First-principles data

Hf3SSe4Te [P3m1], ε = +1% along [11-20], all other strain components zero; r²SCAN+D3(BJ); softest optical mode frequency at q = 0 (negative if unstable): 16.87 cm^-1
Hg2InKSe4 [I222], under +4.5% shear between [100] and [010]; HSE06; theoretical E_g^dir: 2.382 eV
ClCs4I4Tl [I4], -1.6% axial strain in the [100] direction; DD-RSH-CAM; theoretical band gap: 6.09 eV
Zr3CN2 [Cm]; TPSS (remark: doubtful: it includes the strain energy of another functional's geometry); formation energy: -1.09 eV atom⁻¹
Sb2Se5Si2Te [P1], under an applied pressure of 1 GPa; r²SCAN+D3(BJ); length of lattice vector a: 6.717 Å; b-axis length: 6.753 Å; cell length c: 7.748 Å; density: 5.161 g cm⁻³; nearest-neighbor distance averaged over all atoms: 2.424 Å; shortest Sb nearest-neighbour distance: 2.873 Å
Rb3KI4 [Cmmm], -2% biaxial strain in the (001) plane; r2SCAN (remark: without LO-TO splitting); highest-frequency Γ mode without LO–TO splitting: 111 cm^-1
MgSe2Te3Zn4 [R3m], ε = +2% along [1-100], all other strain components zero; r2SCAN; strain energy E_s: 2.824 meV atom⁻¹; uniaxial stress σ (positive in tension): 1.639 GPa
Cs5K3S2Se2 [Cm], +1.2% axial strain in the [100] direction; r2SCAN; distance from sulfur to the furthest atom in its first coordination sphere: 3.605 Å; ⟨ε_⊥⟩: -0.447 %
Zr4W [I4/m]; PET-OMat-S (machine-learned potential); G_H: 23.86 GPa; VRH-averaged elastic modulus E: 65.62 GPa; c11: 114.4 GPa; c12: 71.28 GPa; c13: 69.86 GPa; c33: 140.6 GPa
CoGeHf [P4/nmm]; AM05 (remark: doubtful: it includes the strain energy of another functional's geometry); formation energy: -0.71 eV atom⁻¹
GeOSr3 [Imma]; HSE06; theoretical band gap: 0.58 eV
antiperovskite AuCa3N; PBEsol (remark: without LO-TO splitting); highest-frequency Γ mode without LO–TO splitting: 325 cm^-1
Br2PtTe [P2_1/m], at the lattice parameters of PtTeCl2; r²SCAN+rVV10+SOC; theoretical E_g^dir: 1.401 eV
Pb3Si4 [R-3m], at the lattice parameters of Sn3Si4; HSE06; density of states within about 0.4 eV of the Fermi energy: 0.060 states/eV per atom
As2Sn2Te5 [P-3m1]; r²SCAN+rVV10; formation energy: -0.10 eV atom⁻¹
O4SnSr2 [Cmce]; B3LYP; theoretical band gap: 4.95 eV [measured: optical gap 4.6 eV (roughly, at an unstated temperature, by optical absorption)]
As3Ga3InN [Pm]; PBEsol; formation energy: -0.21 eV atom⁻¹
FH2K2Na [Cm], biaxially strained by +2.4% in the (001) plane, cell otherwise fixed; r2SCAN (remark: without LO-TO splitting); highest-frequency Γ mode without LO–TO splitting: 890 cm^-1
Ti3Pt [Pm-3n], -1% biaxial strain in the (111) plane; PBEsol; density of states within about 0.2 eV of the Fermi energy: 1.195 states/eV per atom; strain energy E_s: 2.285 meV atom⁻¹; average in-plane stress (tensile positive): -2.535 GPa
beta-Ga2Se3 [Cc]; HSE06; theoretical E_g^dir: 1.958 eV [measured: band gap 1.98 eV (β, 300 K, electrical)]
TiWN2 [I41/amd]; r²SCAN+rVV10; density of states within about 0.2 eV of the Fermi energy: 0.531 states/eV per atom
SrO [Pm-3m]; WC; theoretical E_g^dir: 2.796 eV [measured: SrO (Fm-3m): smallest direct gap 5.79 eV (at X, at an unstated temperature, by optical measurements, on a single crystal)]
SSe7Zn8 [P3m1]; HSE06; theoretical E_g^dir: 2.501 eV
CaGa2O7P2 [R32]; PBEsol (remark: doubtful: the cell is unstable against strain in DFT); c11: 91.81 GPa; c12: 122.2 GPa; c13: 43.81 GPa; c33: 107.0 GPa; c44: 10.59 GPa
S5TeZr3 [P3m1], under an applied pressure of 6 GPa; rVV10; cell volume per atom: 21.7 Å^3/atom
D022 Ni3V [I4/mmm], biaxially strained by +1.5% in the (001) plane; r2SCAN; density of states within about 0.2 eV of the Fermi energy: 0.609 states/eV per atom; ⟨v_F⟩: 2.881 10⁵ m/s; strain energy E_s: 4.805 meV atom⁻¹; average in-plane stress (tensile positive): 4.628 GPa
MgNi4Sc [F-43m]; r²SCAN+rVV10; cell volume per atom: 12.9 Å^3/atom
Mn3FeAu2C2 [Pm]; LDA (remark: doubtful: it includes the strain energy of another functional's geometry); Mn2AuC–Fe2AuC mixing energy (R-3m endmembers as reference): -10.69 meV atom⁻¹
Au4Ba2Ga4HfZr [Imm2]; PBEsol; cell volume per atom: 22.3 Å^3/atom
ScGaZnO4 [R3m], +1.5% biaxial strain in the (0001) plane; PBEsol; softest optical mode frequency at q = 0 (negative if unstable): 103.0 cm^-1; ⟨ε_∞⟩: 4.488; n_avg (long-wavelength limit, mean over directions): 2.118; Δn (n_e − n_o): -0.026
SSn7Te6 [R-3m]; r2SCAN; cell volume per atom: 31.1 Å^3/atom
GaInLuY [P4mm]; HISS+SOC; theoretical band gap: 0.00 eV